Computed values

formula & space group & case & method & remark & result & experiment \\
\hline
tetragonal CsTlClI & P4mm & neutral missing cesium atom (VCs), 32-atom supercell & DFT-r2SCAN & - & calculated maximum gap around the Fermi energy 2.869 eV; calculated energy separation between the highest filled and lowest empty states 0.000 eV & - \\
WO3 & Pm-3m & neutral O vacancy, 32-atom cell & DFT-HSE06 & - & calculated maximum gap around the Fermi energy 1.177 eV; calculated energy separation between the highest filled and lowest empty states 0.000 eV & undoped WO3 (phase not stated): band gap 2.8 eV (indirect, approximate) \\
CdZn2Te3 & P3m1 & - & DFT-PBE & - & calculated maximum gap around the Fermi energy 0.706 eV; calculated energy separation between the highest filled and lowest empty states 0.706 eV & - \\
tetragonal HfTiO$_4$ (hafnium titanate) & I4$_1$md & tin replacing titanium (SnTi), substitution level 1/6 & DFT-r2SCAN & - & calculated maximum gap around the Fermi energy 2.772 eV; calculated energy separation between the highest filled and lowest empty states 2.772 eV & HfTiO4 (orthorhombic, Pbcn): optical gap 3.42 eV (film, annealed, indirect allowed transition, XPS Hf:Ti 0.38:0.62, optical absorption) \\
TiSiO4 & C2/m & neutral Ti vacancy, 36-atom cell & DFT-PBE & - & calculated maximum gap around the Fermi energy 2.423 eV; calculated energy separation between the highest filled and lowest empty states 0.000 eV & - \\
monoclinic NaLiTaNbO$_6$ & C2 & - & DFT-HSE06 & - & calculated maximum gap around the Fermi energy 5.394 eV; calculated energy separation between the highest filled and lowest empty states 5.394 eV & - \\
Al2PAs & P3m1 & neutral As vacancy, 36-atom cell & DFT-r2SCAN & - & calculated maximum gap around the Fermi energy 1.036 eV; calculated energy separation between the highest filled and lowest empty states 0.000 eV & - \\
rhombohedral ZnSiN$_2$ (zinc silicon nitride) & R3m & - & HSE06@PBE & - & calculated maximum gap around the Fermi energy 2.209 eV; calculated energy separation between the highest filled and lowest empty states 2.209 eV & - \\
triclinic C2GaV & P1 & Sn-for-Ga substitution (site 5 of 5), on 1 of 10 sublattice sites & DFT-PBEsol & - & calculated maximum gap around the Fermi energy 0.494 eV; calculated energy separation between the highest filled and lowest empty states 0.000 eV & - \\
triclinic Sc$_4$Se$_3$Te$_3$ & P1 & - & DFT-HSE06 & - & calculated maximum gap around the Fermi energy 1.497 eV; calculated energy separation between the highest filled and lowest empty states 1.497 eV & - \\
MnNiTi2O6 & R3 & Cu substituting for Ni, 1 in 4 & DFT-PBE & - & calculated maximum gap around the Fermi energy 0.303 eV; calculated energy separation between the highest filled and lowest empty states 0.000 eV & - \\
matlockite-type PbFBr & - & chlorine replacing bromine (ClBr), substitution level 1/8 & DFT-PBE & - & calculated maximum gap around the Fermi energy 2.669 eV; calculated energy separation between the highest filled and lowest empty states 2.669 eV & - \\
tetragonal Al2GaInN4 & P-42m & Pb substituting for Ga, on 1 of 4 sublattice sites & HSE03 & doubtful: the moment doesn't fit the electron count, so bands are partly filled on this k-mesh & calculated maximum gap around the Fermi energy 1.410 eV; calculated energy separation between the highest filled and lowest empty states 0.000 eV; M$_{tot}$ per cell 0.750 μB; maximum local spin moment 0.119 μB & - \\
cubic LiAg$_3$I$_4$ & P$\bar{4}$3m & palladium replacing lithium (PdLi), substitution level 1/4 & DFT-PBE & - & calculated maximum gap around the Fermi energy 1.212 eV; calculated energy separation between the highest filled and lowest empty states 0.000 eV & - \\
Sn2SSe3 & P3m1 & N substituting for S, 1 in 4 & PBEsol+D3(BJ) & - & calculated maximum gap around the Fermi energy 0.228 eV; calculated energy separation between the highest filled and lowest empty states 0.000 eV & - \\
orthorhombic LiAg$_3$O$_2$ & Ibam & - & HSE06@PBE & - & calculated maximum gap around the Fermi energy 1.704 eV; calculated energy separation between the highest filled and lowest empty states 1.704 eV & - \\
Ge2Si3 & Imm2 & neutral Ge-on-Si antisite (site 4 of 6), 30-atom cell & optB88-vdW & - & calculated maximum gap around the Fermi energy 0.520 eV; calculated energy separation between the highest filled and lowest empty states 0.520 eV & - \\
rhombohedral NaLiNb$_2$O$_6$ & R3 & neutral missing oxygen atom (VO) (4-fold site), 40-atom supercell & HSEsol & - & calculated maximum gap around the Fermi energy 3.651 eV; calculated energy separation between the highest filled and lowest empty states 0.633 eV & - \\
orthorhombic GeSi$_3$O$_8$ & Cmmm & neutral missing silicon atom (VSi) (site 2 of 2), 24-atom supercell & DFT (LDA) & doubtful: the moment doesn't fit the electron count, so bands are partly filled on this k-mesh & calculated maximum gap around the Fermi energy 3.976 eV; calculated energy separation between the highest filled and lowest empty states 0.000 eV & - \\
MgZn2O3 & Cm & - & HSE06@PBE & - & calculated maximum gap around the Fermi energy 3.393 eV; calculated energy separation between the highest filled and lowest empty states 3.393 eV & MgZn2O3 (alloy, P63mc): band gap 3.99 eV (film, optical transmission) \\
monoclinic SnPb$_5$S$_4$Se$_2$ & P2/m & neutral sulfur-on-lead antisite (SPb) (site 3 of 3), 24-atom supercell & DFT-r2SCAN & - & calculated maximum gap around the Fermi energy 0.221 eV; calculated energy separation between the highest filled and lowest empty states 0.000 eV & - \\
BaPbAl4Te8 & P422 & neutral Te vacancy, 28-atom cell & DFT-HSE06 & - & calculated maximum gap around the Fermi energy 1.954 eV; calculated energy separation between the highest filled and lowest empty states 1.954 eV & - \\
SnSi4C5 & P3m1 & Ga substituting for Si (site 4 of 4), 1 in 16 & DFT-PBEsol & - & calculated maximum gap around the Fermi energy 1.180 eV; calculated energy separation between the highest filled and lowest empty states 0.000 eV & - \\
Mo4S7Se & P3m1 & - & DFT-HSE06 & - & calculated maximum gap around the Fermi energy 1.107 eV; calculated energy separation between the highest filled and lowest empty states 1.107 eV & - \\